Simulation summary

* Al1 B2 In3 P3 Sb3 (#157): PET-OMat-S (machine-learned potential) mean atomic volume 24 Å^3/atom
* silver, (0001) surface slab, about 7 Å thick, with Au for the outermost Ag: DFT (PBE) average nearest-neighbour interatomic distance 2.927 angstrom, z_max − z_min of the atomic positions 4.776 angstrom, substituent–host nearest-neighbor distance in the film 2.927 angstrom
* Co1 Fe2 Pd1 (#123), (110) face, 3.8 Å film: DFT (PBE) net magnetic moment μ 2.0 μB per atom
* Ge1 Si1 Ti1 (#15), (001) face, 6.5 Å film: DFT (PBE) (remark: doubtful: it includes the strain energy of another functional's geometry) specific surface energy 1.6 J m-2
* In1 N3 Sc2 (#164), (10-10) face, 5.6 Å film: r2SCAN meta-GGA electron affinity (EA) 3.3 eV
* Nb1 P1 Se1 (#71), (001) face, 12.4 Å film: DFT (PBEsol) electron work function 4.9 eV
* hafnium titanate (#113): DFT (PBE) calculated largest spacing between adjacent energy levels near the Fermi level 2.264 eV, calculated ε(lowest unoccupied) − ε(highest occupied) 2.264 eV [experiment: HfTiO4 (orthorhombic, Pbcn): optical gap = 3.42 eV (film, annealed, indirect allowed transition, XPS Hf:Ti 0.38:0.62, optical absorption)]
* S3 Se1 Ti2 (#156), neutral V_Ti (next to 6 S), 24-atom cell, from the pure elements: PET-OMat-S (machine-learned potential) (remark: doubtful: it includes the strain energy of another functional's geometry) formation energy 4.9 eV
* Ca1 Mg2 Sb2 (#164), (0001) face, 7.5 Å film: PET-MAD-S 1.6 (machine-learned potential) specific surface energy 0.6 J m-2
* LiCuBr2 (P-4m2), sheet, 4 layers: rSCAN calculated minimum direct band gap 2.369 eV
* Al1 In1 N5 Sc3 (#44): DFT (PBEsol) calculated band gap 1.0 eV
* Bi1 In1 Se3 (#12), two-dimensional (2D) nanosheet, 1 layer: optB88-vdW E_vac − E_VBM 5.9 eV
* CdI2-type GeI2 (P-3m1): HSE06@PBE calculated largest spacing between adjacent energy levels near the Fermi level 2.611 eV, calculated ε(lowest unoccupied) − ε(highest occupied) 2.611 eV [experiment: band gap = 2.59 eV (optical measurement)]
* Be3 Mg1 O4 (#8): DFT (PBE) (remark: without LO-TO splitting) highest-frequency Γ mode without LO–TO splitting 856 1/cm
* CaAgPO4 (Cmcm), Hg substituting for Ag, 1 in 4: DFT (PBEsol) lattice parameter along the a axis 5.610 angstrom, lattice parameter b 9.184 angstrom, c lattice constant 7.030 angstrom, average distance from the dopant site to its 4 nearest neighbors 2.565 angstrom, lattice volume change on a per-atom basis 1.959 %
* In5NP2As2 (R3m), (11-20) surface, 6.2 Å film: PET-OMat-S (machine-learned potential) specific surface energy 0.5 J m-2
* alpha-LiAlO2 (R-3m): rSCAN (remark: doubtful: it includes the strain energy of another functional's geometry) ΔEf -3.0 eV/atom [experiment: LiAlO2 (P41212): formation enthalpy = -1190 kJ/mol (298 K, Kubaschewski's thermochemical tables)]
* Mg3CdZn2O6 (P3m1): DFT-LDA G_Hill 38.70 GPa, E_Hill 106.0 GPa, elastic stiffness coefficient c11 189.4 GPa, elastic stiffness coefficient c12 110.8 GPa
* TiWCP (R3m): DFT (PBEsol) mean atomic volume 12 Å^3/atom
* In1 N2 Sc1 (#156), (11-20) face, 7.1 Å film: r2SCAN meta-GGA electron affinity (EA) 3.1 eV
* 4H-SiC (P63mc), (10-10) surface, 10.7 Å film, hydrogen-capped: PBE+D3 calculated minimum direct band gap 2.565 eV [experiment: bulk SiC (3C, F-43m): smallest direct gap = 6.0 eV (298 K)]
* S4 V5 (#87), Te_S, 1 in 12: r2SCAN meta-GGA substitution energy E_sub 2.3 eV
* Hf1 Se10 Zr4 (#166): DFT (PBE) (remark: doubtful) density of electronic states g(E) within roughly 0.4 eV on either side of the Fermi level 0.332 states/eV per atom
* Rh1 Ru1 (#5), (100) face, 9.1 Å film: DFT (PBEsol) density of electronic states g(E) within roughly 0.2 eV on either side of the Fermi level 1.242 states/eV per atom